Tc3S2Br5 (space group R3) was studied in r²SCAN+rVV10, where its E$_f$ equals -0.6 eV atom⁻¹.

Within r²SCAN+rVV10, La2YI3 (space group P6322) is found to have an E$_f$ of -1.2 eV atom⁻¹.

Within r²SCAN+rVV10, tetragonal potassium cadmium antimonide (KCdSb) (space group No. 129) is found to have an E$_f$ of -0.5 eV atom⁻¹.

orthorhombic Si$_4$H (space group No. 64) was studied in PBE, where its E$_f$ equals 0.0 eV atom⁻¹.

Within r²SCAN+rVV10, cubic vanadium osmium antimonide (VOsSb) (space group No. 216) is found to have an E$_f$ of -0.2 eV atom⁻¹.

LiNiAlSi (space group F-43m) was studied in PBE, where its E$_f$ equals -0.4 eV atom⁻¹.

tetragonal magnesium iridium arsenide (MgIrAs) (space group No. 129) was studied in r2SCAN, where its E$_f$ equals -0.4 eV atom⁻¹.

trigonal cesium silver fluoride (CsAgF$_2$) (space group No. 152) was studied in r2SCAN, where its E$_f$ equals -2.0 eV atom⁻¹.

monoclinic lithium manganese iron oxide (Li$_2$Mn$_3$Fe$_2$O$_{10}$) (space group No. 8) was studied in r²SCAN+U, where its E$_f$ equals -1.8 eV atom⁻¹.

Ni2MnIn (space group I4/mmm) was studied in r2SCAN, where its E$_f$ equals -0.2 eV atom⁻¹. Measurements on Ni2MnIn (Fm-3m) find a formation enthalpy of -98 kJ/mol (give or take 0.021, by direct reaction calorimetry).

trigonal manganese tantalate (space group No. 162) was studied in r²SCAN+U, where its E$_f$ equals -2.9 eV atom⁻¹.

Within r²SCAN+rVV10, monoclinic barium silver bismuth telluride (Ba$_2$Ag$_5$BiTe$_6$) (space group No. 12) is found to have an E$_f$ of -0.7 eV atom⁻¹.

Within r2SCAN, monoclinic RhGe$_3$AsP$_2$ (space group No. 8) is found to have an E$_f$ of -0.3 eV atom⁻¹.

Within PBE, tetragonal lanthanum fluoride sulfide (space group No. 129) is found to have an E$_f$ of -3.1 eV atom⁻¹.

tetragonal potassium rhodium telluride (KRh$_2$Te$_2$) (space group No. 139) (spin-restricted) was studied in r2SCAN, where its E$_f$ equals -0.5 eV atom⁻¹.

(C2H4O)2(Cl2) (space group P-1) was studied in r²SCAN+D4, where its E$_f$ equals -0.3 eV atom⁻¹.

Within r2SCAN, tetragonal intermetallic Hf$_2$Zr$_2$Ag$_5$ (space group No. 139) (spin-restricted) is found to have an E$_f$ of -0.1 eV atom⁻¹.

cubic intermetallic Mn$_2$PdSn (space group No. 216) was studied in PBE, where its E$_f$ equals -0.1 eV atom⁻¹.

monoclinic intermetallic Na$_5$Pd$_6$Pb$_3$ (space group No. 8) was studied in r2SCAN, where its E$_f$ equals -0.3 eV atom⁻¹.

Sc2ClF5 (space group Amm2) was studied in r²SCAN+rVV10, where its E$_f$ equals -4.0 eV atom⁻¹.

MnAsO4 (space group P21/c) was studied in r2SCAN, where its E$_f$ equals -1.6 eV atom⁻¹.

Within r2SCAN, monoclinic LiLa(CN$_2$)$_2$ (space group No. 15) is found to have an E$_f$ of -0.9 eV atom⁻¹.

Within r2SCAN, rhombohedral calcium silver copper fluoride (CaAgCuF$_6$) (space group No. 148) is found to have an E$_f$ of -2.4 eV atom⁻¹.

alpha-Bi2O3 (space group P21/c) was studied in r²SCAN+rVV10, where its E$_f$ equals -1.3 eV atom⁻¹. Measurements on Bi2O3 (P21/c) find a formation enthalpy of -574 kJ/mol (monoclinic, 298 K).